Calculated properties

Crystal; Space group; Case; Theory; Remark; Result; measured
gold interstitial in amorphous Cu50Ta50; -; geometry-optimized from the largest cavities, site average; RPBE on r2SCAN geometries; "the same calculation in r2SCAN missed its lab check; a learned potential made the glass; single hops understate the barrier to diffusion"; minimum migration energy for one hop 1.25 eV; -
the gas-phase reaction ZnCl(StBu) → ZnCl + StBu; -; -; PBE0-D3(BJ); not checked against measurements; "DH_298 (bond dissociation enthalpy) 321.5 kJ/mol; ΔS of reaction at T = 298 K and p = 1 bar 159 J/(mol K)"; -
solid Sn(C10H18P2) (C10H18P2 has SMILES CC(C)(C)C1=PC(C(C)(C)C)=P1); -; molecular crystal, SG C2/c, 2 f.u./primitive cell; rev-vdW-DF2; "this method missed its lab check on differences between like compounds; this functional's sublimation energies depend on the pseudopotentials"; "static energy of sublimation ΔE_sub, phonons and molecular vibrations excluded 106.0 kJ/mol; ΔH_sub(298 K) 102.9 kJ/mol; energy required to separate the crystal into isolated molecules frozen at their crystal geometry 107.7 kJ/mol; intramolecular energy change on going from the crystal conformation to the relaxed gas-phase conformation -1.8 kJ/mol"; -
the reaction CH2CHCHCCH2* → CH2CCHCCH2* + H* on Ni/Si-terminated NiSi(010) (axes b < a < c); -; -; RPBE//rev-vdW-DF2; not checked against measurements; energy change of the surface reaction, each species adsorbed on its own 0.10 eV; -
Sn atom at the [1-100]-axis symmetric tilt grain boundary on the (11-21) plane of hcp Ru; -; 1 solute atom per 0.84 nm²; RPBE; the same calculation in r2SCAN missed its lab check; impurity segregation energy from substitutional solution in bulk ruthenium, energetically most favourable site (negative if bound) -0.50 eV; -
amorphous In-Ga-Zn-O (In:Ga:Zn = 1:4:1); -; "In atom (bonded to 5 O; to 6 O without the defect; 3.95 Å from the defect) at an O vacancy holding one H (charge +1; as H on metal; the missing O was bonded to 1 In and 2 Ga; nearest metals Zn at 2.0 Å, In at 2.3 Å, Ga at 2.7 Å, Ga at 3.1 Å and Ga at 3.4 Å)"; r²SCAN; "not checked against measurements; a learned potential made the glass; includes a lasting rearrangement of the glass; without the cell's charged background, about 0.2 eV higher per unit of positive charge; with the core hole its sign may differ"; "In 1s binding energy shift without final-state effects, relative to the In average in the defect-free film 0.01 eV; initial-state In 1s core-level binding energy shift relative to the same atom in the defect-free structure 0.07 eV"; -
corundum (Al2O3); -; La incorporated on the Al sublattice (La_Al), charge +1, spin 1/2, about C1 symmetry, nucleus: O with 4 Al at 1.84 to 1.99 Å, 2.75 Å from the atom with the most spin; r2SCAN on HSE06 geometries; -; "¹⁷O C_Q 2.08 MHz; Voronoi atomic spin population ρ 0.029 electrons"; -
gas-phase dissociative ionization e⁻ + ScCl3(SMe2) → ScCl3 + Me2S⁺ + 2 e⁻; -; -; ωB97M-V//ωB97X-D3(BJ); not checked against measurements; thermochemical threshold at 0 K 9.90 eV; -
clean amorphous InGaZnO4 surface; -; "surface O atom (bonded to Ga and In, and to Zn of the adsorbate; 1.1 Å below the adsorbate-free surface's top heavy atom; one of 2 alike) beside reacted ZnMe2 (split into CH3Zn (on O) and CH3 (on In)), adsorbate coverage of 0.86 per nm²"; r2SCAN ΔSCF on r2SCAN+rVV10 geometries; "its lab check passed, but had no case like this; one small patch, and a learned potential made the glass; other products may be lower"; "oxygen 1s ionisation energy referred to the adsorbate-free surface's vacuum level after calibration against a single measured line 536.01 eV; O 1s BE shift from the substrate signal -0.02 eV; initial-state contribution to the O 1s core-level shift relative to the substrate peak -0.26 eV; relaxation contribution to the O 1s chemical shift with respect to the substrate peak 0.24 eV"; -
elementary step COOH* + * → CO2* + H* on NbSi2(10-12) with Si termination; -; -; harmonic transition-state theory on RPBE//rev-vdW-DF2; -; "log10 of the forward rate constant in s⁻¹ at 200 °C 6.2; log10 of the forward rate constant in s⁻¹ at 300 °C 7.4; log10 of the forward rate constant in s⁻¹ at 400 °C 8.2"; -
attack of OH⁻ on Si(CH3)3-OSi(OH)3 (a cluster representing a silylated oxide or low-κ dielectric film) that breaks the Si–O bond in water; -; extra explicit waters: 3, etchant: 1 M, mechanism: associative; PBE0-D3(BJ)/SMD//B3LYP-D4; this method missed its lab check; "Gibbs free energy of the reactant complex relative to the separated reactants at 25 °C -12.5 kJ/mol; G(TS1) − G(separated reactants) for Si–O formation at 25 °C 78.4 kJ/mol; G_rel of the intermediate (adduct, 25 °C, separated reactants as reference) 70.6 kJ/mol; free energy of the second transition state (Si–O bond breaking) relative to the isolated reactants at 25 °C 78.3 kJ/mol; Gibbs free energy of the product complex relative to the separated reactants at 25 °C 1.1 kJ/mol"; -
monoclinic ZrO2; P21/c; interstitial F next to interstitial H, charge 0, atom: F with 3 Zr at 2.14 to 2.42 Å and 6 O at 2.27 to 2.63 Å, part of the defect; HSE06 ΔSCF on r2SCAN geometries; such values missed their lab check, which had only other elements; F 1s XPS chemical shift vs. F on the O site (q = +1) -1.70 eV; -
Ni in place of one Si atom 3.1 Å below the Si-terminated PtSi(011) surface; -; axes b < a < c, Ni relaxes off the site; r2SCAN+rVV10 on rescaled rev-vdW-DF2 geometries; the same calculation in rev-vdW-DF2 missed its lab check on pure metals; "Ni-for-Si replacement energy (reference states: ferromagnetic solid for Ni, elemental solid for Si) 1.07 eV; seg. energy (ref. like site at depth 5.1 Å, negative favors this site) 0.06 eV"; -
unimolecular decomposition of Si2HCl5(g) to SiCl3SiHCl(g) and Cl(g); -; parent molecule: pentachlorodisilane; r2SCAN-D4//ωB97X-D3(BJ); not checked against measurements; bond dissociation energy D_0 4.48 eV; -
beta-Si3N4; P63/m; C on N's site next to interstitial O, charge +2, spin 1/2, on the N site with 3 Si at a mean 1.73 Å, about C1 symmetry, nucleus: Si with 3 N at 1.67 to 1.70 Å and 1 O at 1.78 Å, 2.62 Å from the atom with the most spin; HSE; the isotropic part lacks core polarization; "isotropic hyperfine constant a(²⁹Si) -31.3 MHz; ²⁹Si anisotropic hyperfine parameter b (with A∥ = a + 2b) -2.76 MHz"; -
Lu6 Mo1 Sb2; P-62m, #189; r2SCAN lattice parameters and atomic positions; r2SCAN + Boltzmann transport with a constant relaxation time; "this method missed its lab check on Hall coefficients for a constant mean free path; without dispersion, so weakly bound layers or chains may lie too far apart; a component's sign depends on the scattering that is assumed; so anisotropic that a polycrystal's value can lie far from the mean"; "ordinary R_H (B ∥ a, B → 0, 295 K) -131 ×10⁻¹⁰ m³/C; ordinary Hall resistivity per unit field ρ_H/B at 295 K for weak B along c (negative for electron-like conduction) -18.3 ×10⁻¹⁰ m³/C; orientation-averaged normal Hall coefficient at 295 K (low field, negative for n-type conduction) -93.2 ×10⁻¹⁰ m³/C"; -
Pca2₁ ZrO2 with Si on 6.25% of cation sites, the dopants filling neighbouring cation planes one after another along b; -; unclamped Zr30Si2O64 supercell, homogeneous polarization inversion via centrosymmetric Pbcm, O shifting across the cation planes; GGA-PBEsol; not checked against measurements; "ferroelectric switching barrier 186.4 meV per formula unit; total energy change on polarization reversal with the dopant configuration frozen 0.1 meV per formula unit; switched charge density along c divided by two (P_s) 79.6 μC/cm2"; -
Mo8P5; Pm; -; rev-vdW-DF2; -; atomic volume 14.3 A^3/atom; volume 14.29 Å³/atom (diffraction)
clean (110)-oriented InP surface; -; "reaction Zn(CH3)2(g) → ZnCH3* + CH3* (dissociative adsorption; ZnCH3 goes to the P atom and CH3 to the In atom) at two bonded surface atoms (bare In and bare P), 1.47 nm² simulation cell"; ωB97M-V//r2SCAN+rVV10; not checked against measurements; "binding energy before reaction (negative if bound) -0.95 eV; ΔE_rxn from the separated reactants to the product -1.36 eV"; -
gas-phase reaction Al(N(CH3)2)2Cp → AlH(N(CH3)2)Cp + CH3NCH2; -; -; rev-vdW-DF2//PBE0-D3(BJ); the same calculation in ωB97M-V missed its lab check on main-group barriers; activation enthalpy at 298 K (one step) 147.1 kJ/mol; -
conversion of Rh(cyclo[CCHCHCHCH])* to Rh* and cyclo[CCHCHCHCH]* on RhAl(110) with both Al and Rh in the terminating layer; -; -; harmonic transition-state theory on rev-vdW-DF2; "this method missed its lab check on barriers; the saddle has no imaginary mode on a rigid slab"; "log10 of the forward rate constant in s⁻¹ at 200 °C 6.0; log10 of the forward rate constant in s⁻¹ at 300 °C 7.2; log10 of the forward rate constant in s⁻¹ at 400 °C 8.0; log10 of the reverse rate constant in s⁻¹ at 300 °C, per site at unit coverages 12.0"; -
Al1 As1; F-43m, #216; three-layer twin on (111), upper and lower faces combined; HSE06 on r2SCAN geometries; -; electron potential-energy step across the fault, towards the cation face 0.052 eV; -
gaseous AlH2(NiPr2)⁻; -; doublet, anion of: (diisopropylamido)dihydridoaluminium; ωB97X-D3(BJ); the ion is at best metastable; zero-point energy correction 5.636 eV; -
the gas-phase ion-pair formation e⁻ + AlH2(NHMe) → AlH2⁻ + NHMe⁺ (rearranged) + e⁻; -; -; r2SCAN-D4//ωB97X-D3(BJ); not checked against measurements; thermochemical threshold at 0 K 9.32 eV; -
Si; Fd-3m, #227; B substituting for Si at the interstitial-type Frank partial, Burgers vector 1/3⟨111⟩, line along ⟨110⟩, fault plane (111), core structure: 5/7 ring, with every atom fourfold, one defect per 15.4 Å of line; r²SCAN; -; "shortest interatomic distance from B in the bulk crystal (charge state -1) 2.08 Å; Löwdin atomic charge on B in the bulk (q = -1) -0.76 e"; -
single Ni adatom on monolayer MoS2 under 1.5% of biaxial tension; -; -; GGA-PBEsol; the same calculation in r2SCAN+rVV10 missed its lab check on barriers; lowest-barrier direction's hop activation energy 0.869 eV; -
gaseous MoO(OH)⁺; -; triplet, cation of: hydroxooxomolybdenum; ωB97X-D3(BJ); -; "shortest Mo–O bond length (central atom to ligand) 1.622 Å; max. central atom-ligand distance d(Mo-O) 1.837 Å; O-Mo-O bond angle 133 deg"; -
amorphous HfO2 with 6.7 OH per nm²; -; "reaction Hf(NMe2)4 → HfC8H24N4(H)* (in which the surface's O-H bond parts, with what it took from the surface in brackets; Hf(NMe2)4 = tetrakis(dimethylamido)hafnium) at a full inhibitor layer of pyrrole (bound by pyrrole + OH* → C4H4N* + H2O; 3.3 per nm²), 1.19 nm² cell"; r2SCAN+rVV10; "not checked against measurements; from a constrained structure, not a true saddle; one patch of a glass that a learned potential made; the top may be a constrained point on the way into the layer"; "apparent activation energy relative to the separated reactants -0.65 eV; ΔE_TS, inhibited minus uninhibited surface, each at its best site 1.80 eV"; -
amorphous Ta2O5 surface with an OH density of 4.7 nm⁻²; -; "reaction Ru(tmm)(CO)3 → Ru(tmm)(CO)2* + CO (Ru(tmm)(CO)3 = tricarbonyl(trimethylenemethane)ruthenium) at a full inhibitor layer of acetylacetone (enol) (bound by Hacac + OH* → C5H7O2* + H2O; 3.1 per nm²), less one molecule per cell,, A = 1.27 nm², P = 10 Pa"; transition-state theory on optB88-vdW//r2SCAN+rVV10; "not checked against measurements; an unconfirmed saddle; one patch of a glass that a learned potential made; the slab has a lower form; with estimated vibrations"; "k_B T² d ln k/dT for the reaction from the adsorbed state at 250 °C 1.55 eV; log10 k_fwd (k_fwd in s⁻¹, adsorbed reactant) at 250 °C -0.8; log10 of the back-reaction rate constant in s⁻¹ at 250 °C 11.2; log10 of the probability of reaction per gas-surface collision at 250 °C -9.1"; -
hydroxylated wurtzite ZnO(0001), with 5.6 bridging OH per nm²; -; "N atom (in C6H18N3Sn; bonded to 2 C and Sn, and to Zn of the surface; one of 2 alike) of the adsorbed product of the step O-H* + Sn(NMe2)4 → O-Sn(NMe2)3* + HNMe2, coverage 0.92 per nm²"; r2SCAN+rVV10; "the slab has an unscreened polarization field; the product may have lower forms"; "bonded N–C distance 1.47 Å; bonded N–Sn distance 2.24 Å; length of the N-Zn bond to the substrate 2.28 Å; z coordinate relative to the highest non-hydrogen atom of the slab without adsorbate 1.3 Å"; -
two-atom system of uncharged P and La in free space; -; lowest-lying state found, unrestricted orbitals; scalar-relativistic ωB97M-V; unlike r2SCAN's; "net number of unpaired electrons at 0.3 Å 2; net number of unpaired electrons at 1.4 Å 0.00"; -
bare TiN(100) slab; -; reaction C6H6 → C6H5* + H* (by C-H scission, on the surface's metal atoms), 1.16 nm² periodic slab model; rev-vdW-DF2//r2SCAN+rVV10; "not checked against measurements; its electronic state is in doubt"; ΔE_rxn (separated reactants → adsorbed products) 0.65 eV; -